r²SCAN gives NbNa3O8 in I-42m, no. 121 (remark: doubtful: two programs disagree under PBEsol) a c-axis length of 7.707 angstrom.
r²SCAN gives RuNb8 in I4/mmm, no. 139 (uniaxial strain ε = +0.5% along [100]) a c-axis length of 3.260 angstrom, a density ρ of 8.953 g/cm^3, a mean distance to the closest neighbouring atom of 2.795 angstrom, a d_min(Nb–first shell) of 2.782 angstrom, a distance from Nb to its farthest first-shell neighbor of 3.319 angstrom and a mean transverse strain ε_trans of -0.171 %.
r²SCAN gives W5Ti4 in I4/mmm, no. 139 (uniaxial strain ε = +2.4% along [100]) a c-axis length of 3.142 angstrom, a density ρ of 12.60 g/cm^3, a mean distance to the closest neighbouring atom of 2.711 angstrom, a d_min(W–first shell) of 2.696 angstrom, a distance from W to its farthest first-shell neighbor of 3.142 angstrom and a mean transverse strain ε_trans of -0.755 %.
HSE06 gives CrBiF6 in R-3, no. 148 a c-axis length of 14.47 angstrom, a density ρ of 4.716 g/cm^3 and a mean distance to the closest neighbouring atom of 1.958 angstrom.
r²SCAN predicts that MgScAl6 in P4/mmm (+1% biaxial strain in the (001) plane) (remark: doubtful: the k-mesh, or the interpolation on it, may be too coarse) has a c-axis length of 4.074 angstrom, a d_min(Mg–first shell) of 2.897 angstrom and a distance from Mg to its farthest first-shell neighbor of 2.926 angstrom.
r²SCAN gives GaHf2N in R-3m, no. 166 (uniaxial strain ε = -1% along [11-20]) a c-axis length of 20.80 angstrom, a density ρ of 12.04 g/cm^3, a mean distance to the closest neighbouring atom of 2.386 angstrom, a d_min(N–first shell) of 2.227 angstrom, a distance from N to its farthest first-shell neighbor of 2.240 angstrom and a mean transverse strain ε_trans of 0.268 %.
In experiments on unstrained GeO2 (α, tetragonal, P42/mnm), the density is 6.239 g/cm³ (293 K). In experiments on unstrained GeO2 (α-cristobalite type, P41212), a = 4.99, c = 7.06 Å. HSE06 predicts that alpha-cristobalite germanium oxide ((100) plane strained biaxially by +1.6%) has a c-axis length of 7.333 angstrom, a density ρ of 3.601 g/cm^3, a mean distance to the closest neighbouring atom of 1.736 angstrom, a d_min(Ge–first shell) of 1.735 angstrom, a distance from Ge to its farthest first-shell neighbor of 1.739 angstrom and a lattice strain Δd/d_0 of the (100) planes of -0.261 %.
r²SCAN predicts that Co2ZrSi2 in I4/mmm (+3% biaxial strain in the (100) plane) has a c-axis length of 9.888 angstrom, a density ρ of 6.391 g/cm^3, a mean distance to the closest neighbouring atom of 2.367 angstrom, a d_min(Co–first shell) of 2.232 angstrom, a distance from Co to its farthest first-shell neighbor of 2.272 angstrom and a lattice strain Δd/d_0 of the (100) planes of -2.163 %.
Experiment gives unstrained Fe5B2Si (tetragonal Cr5B3-type, I4/mcm) a = 5.556, c = 10.348 Å (X-ray powder diffraction). r²SCAN predicts that Fe5B2Si in I4/mcm (+2.4% uniaxial strain along [100]) has a c-axis length of 10.19 angstrom, a density ρ of 6.850 g/cm^3, a mean distance to the closest neighbouring atom of 2.101 angstrom, a d_min(B–first shell) of 1.855 angstrom, a distance from B to its farthest first-shell neighbor of 2.273 angstrom and a mean transverse strain ε_trans of -0.720 %.
As measured, unstrained Nb4O5 (P42/nmc) has a = 6.651, c = 4.814 Å (diffraction). r²SCAN gives Nb4O5 in P4_2/nmc, no. 137 ((100) plane strained biaxially by -1.2%) a c-axis length of 4.753 angstrom, a density ρ of 7.121 g/cm^3, a mean distance to the closest neighbouring atom of 2.083 angstrom, a d_min(O–first shell) of 2.067 angstrom, a distance from O to its farthest first-shell neighbor of 2.201 angstrom and a lattice strain Δd/d_0 of the (100) planes of 1.107 %.
r²SCAN predicts that Zn3Hg2S2Te3 in R3m, no. 160 (uniaxial strain ε = -1.5% along [1-100]) has a c-axis length of 52.61 angstrom, a density ρ of 6.338 g/cm^3, a mean distance to the closest neighbouring atom of 2.521 angstrom, a d_min(Zn–first shell) of 2.311 angstrom, a distance from Zn to its farthest first-shell neighbor of 2.634 angstrom and a mean transverse strain ε_trans of 0.490 %.
In the lab, unstrained Ir3Ce (rhombohedral PuNi3 type, R-3m) shows a = 5.295, c = 26.219 Å (hexagonal setting, diffraction). r²SCAN predicts that Ir3Ce in R-3m, no. 166 (uniaxial strain ε = -1.6% along [11-20]) (remark: doubtful: the cells may differ in a second way, such as a distortion that only some of them made, so their differences needn't come from the stated change) has a c-axis length of 26.49 angstrom, a mean distance to the closest neighbouring atom of 2.706 angstrom, a d_min(Ir–first shell) of 2.588 angstrom and a distance from Ir to its farthest first-shell neighbor of 3.577 angstrom.
r²SCAN predicts that ZnSc4As4S in R3m (-1.5% uniaxial strain along [11-20]) has a c-axis length of 52.57 angstrom, a density ρ of 3.597 g/cm^3, a mean distance to the closest neighbouring atom of 2.539 angstrom, a d_min(As–first shell) of 2.398 angstrom, a distance from As to its farthest first-shell neighbor of 2.658 angstrom and a mean transverse strain ε_trans of 0.560 %.
HSE06 gives Al2In4P3Sb2As in R3, no. 146 ((10-10) plane strained biaxially by -1.5%) a c-axis length of 20.68 angstrom, a density ρ of 4.836 g/cm^3, a mean distance to the closest neighbouring atom of 2.529 angstrom, a d_min(Sb–first shell) of 2.625 angstrom, a distance from Sb to its farthest first-shell neighbor of 2.740 angstrom and a lattice strain Δd/d_0 of the (10-10) planes of 1.137 %.
r²SCAN predicts that Cu4Pt3 in R3m, no. 160 ((10-10) plane strained biaxially by -1.5%) has a c-axis length of 44.04 angstrom, a density ρ of 15.10 g/cm^3, a mean distance to the closest neighbouring atom of 2.550 angstrom, a d_min(Pt–first shell) of 2.607 angstrom, a distance from Pt to its farthest first-shell neighbor of 2.873 angstrom and a lattice strain Δd/d_0 of the (10-10) planes of 1.325 %.
PBEsol predicts that HgGeSe in P2_1/m, no. 11 (remark: doubtful) has a c-axis length of 9.106 angstrom.
r²SCAN predicts that Nb2CN in P-3m1, no. 164 ((10-10) plane strained biaxially by +0.75%) has a c-axis length of 16.56 angstrom, a density ρ of 7.963 g/cm^3, a mean distance to the closest neighbouring atom of 2.202 angstrom, a d_min(C–first shell) of 2.170 angstrom, a distance from C to its farthest first-shell neighbor of 2.254 angstrom and a lattice strain Δd/d_0 of the (10-10) planes of -0.461 %.
HSE06+D3 gives O1-nickel(IV) oxide (uniaxial strain ε = -1.5% along [0001]) (remark: doubtful: two programs disagree under rVV10) a c-axis length of 4.520 angstrom.
r²SCAN gives Pd2Ta3 in I4/mmm, no. 139 ((100) plane strained biaxially by -1.5%) a c-axis length of 15.25 angstrom, a density ρ of 15.11 g/cm^3, a mean distance to the closest neighbouring atom of 2.745 angstrom, a d_min(Pd–first shell) of 2.717 angstrom, a distance from Pd to its farthest first-shell neighbor of 3.362 angstrom and a lattice strain Δd/d_0 of the (100) planes of 2.237 %.
HSE06 predicts that Ru4Si3Ge in R3, no. 146 (uniaxial strain ε = -1.2% along [1-100]) has a c-axis length of 8.266 angstrom, a density ρ of 8.906 g/cm^3, a mean distance to the closest neighbouring atom of 2.377 angstrom, a d_min(Ge–first shell) of 2.410 angstrom, a distance from Ge to its farthest first-shell neighbor of 2.963 angstrom and a mean transverse strain ε_trans of 0.327 %.
r²SCAN gives SnGa2Te in I-42d, no. 122 (uniaxial strain ε = -1.5% along [100]) a c-axis length of 12.54 angstrom, a density ρ of 5.377 g/cm^3, a mean distance to the closest neighbouring atom of 2.652 angstrom, a d_min(Te–first shell) of 2.748 angstrom, a distance from Te to its farthest first-shell neighbor of 2.756 angstrom and a mean transverse strain ε_trans of 0.501 %.
In experiments on unstrained MoSi2 (C40, hexagonal, P6222), the density is 6.29 g/cm³ (X-ray). In experiments on unstrained MoSi2 (CrSi2 type (C40), high-temperature, P6222), c = 6.529 Å. HSE06 gives β-MoSi2 in P6222 (-1% uniaxial strain along [11-20]) a c-axis length of 6.570 angstrom, a density ρ of 6.437 g/cm^3, a mean distance to the closest neighbouring atom of 2.546 angstrom, a d_min(Si–first shell) of 2.540 angstrom, a distance from Si to its farthest first-shell neighbor of 2.665 angstrom and a mean transverse strain ε_trans of 0.188 %.
r²SCAN predicts that RuCa2LiO6 in I4/m, no. 87 (uniaxial strain ε = +1.6% along [110]) has a c-axis length of 7.843 angstrom, a density ρ of 4.266 g/cm^3, a mean distance to the closest neighbouring atom of 1.990 angstrom, a d_min(Ca–first shell) of 2.395 angstrom, a distance from Ca to its farthest first-shell neighbor of 2.661 angstrom and a mean transverse strain ε_trans of -0.436 %.
When unstrained ZnS (α, wurtzite, P63mc) is measured, the density is 4.08 g/cm³. r²SCAN gives zinc(II) sulfide in P3m1, no. 156 ((10-10) plane strained biaxially by -2%) a c-axis length of 30.49 angstrom, a density ρ of 4.239 g/cm^3, a mean distance to the closest neighbouring atom of 2.308 angstrom, a d_min(S–first shell) of 2.303 angstrom, a distance from S to its farthest first-shell neighbor of 2.329 angstrom and a lattice strain Δd/d_0 of the (10-10) planes of 1.641 %.
r²SCAN predicts that Cu5Al4 in I4/mmm (-3% uniaxial strain along [100]) has a c-axis length of 3.785 angstrom, a density ρ of 6.163 g/cm^3, a mean distance to the closest neighbouring atom of 2.502 angstrom, a d_min(Cu–first shell) of 2.451 angstrom, a distance from Cu to its farthest first-shell neighbor of 2.654 angstrom and a mean transverse strain ε_trans of 1.020 %.
Experimentally, CO2 (cubic, Pa-3) has a density of 1.56 g/cm³ (194 K). r2SCAN+rVV10 gives CO2 in Pbcn a c-axis length of 5.651 angstrom, a density ρ of 1.771 g/cm^3, a mean distance to the closest neighbouring atom of 1.161 angstrom and a shortest C–X distance (X any atom) of 1.161 angstrom.
PBEsol predicts that Fe2LaMgSb2 in P-3m1, no. 164 (remark: doubtful) has a c-axis length of 7.200 angstrom.
HSE06 gives RhBaO6I in P312, no. 149 a c-axis length of 5.788 angstrom, a density ρ of 5.659 g/cm^3, a d_min(Ba–first shell) of 2.671 angstrom and a distance from Ba to its farthest first-shell neighbor of 2.671 angstrom.
Experiment gives unstrained Ti3Al (P63/mmc) a density of 4.2 g/cm³. Experiment gives unstrained Ti3Al (α2 (D0_19), P63/mmc) a = 5.78, c = 4.647 Å. r²SCAN predicts that D019 trititanium aluminide ((10-10) plane strained biaxially by -2.4%) has a c-axis length of 4.519 angstrom, a density ρ of 4.402 g/cm^3, a mean distance to the closest neighbouring atom of 2.773 angstrom, a d_min(Al–first shell) of 2.765 angstrom, a distance from Al to its farthest first-shell neighbor of 2.918 angstrom and a lattice strain Δd/d_0 of the (10-10) planes of 2.041 %.
r²SCAN gives Al12NiCu in R-3, no. 148 (uniaxial strain ε = -0.5% along [11-20]) a c-axis length of 13.59 angstrom, a density ρ of 3.545 g/cm^3, a mean distance to the closest neighbouring atom of 2.696 angstrom, a d_min(Cu–first shell) of 2.740 angstrom and a distance from Cu to its farthest first-shell neighbor of 2.782 angstrom.
In the lab, unstrained C (fcc) shows a density of 3.515 g/cm³. In the lab, unstrained C (graphite, rhombohedral, R-3m) shows a = 2.46, c = 10.06 Å. r2SCAN+rVV10 gives 3R graphite (carbon) (uniaxial strain ε = -0.75% along [11-20]) a c-axis length of 10.02 angstrom, a density ρ of 2.298 g/cm^3, a mean distance to the closest neighbouring atom of 1.412 angstrom, a d_min(C–first shell) of 1.412 angstrom, a distance from C to its farthest first-shell neighbor of 1.419 angstrom and a mean transverse strain ε_trans of 0.031 %.
r²SCAN gives SrLi4CS in P-6m2, no. 187 (remark: doubtful) a c-axis length of 6.944 angstrom.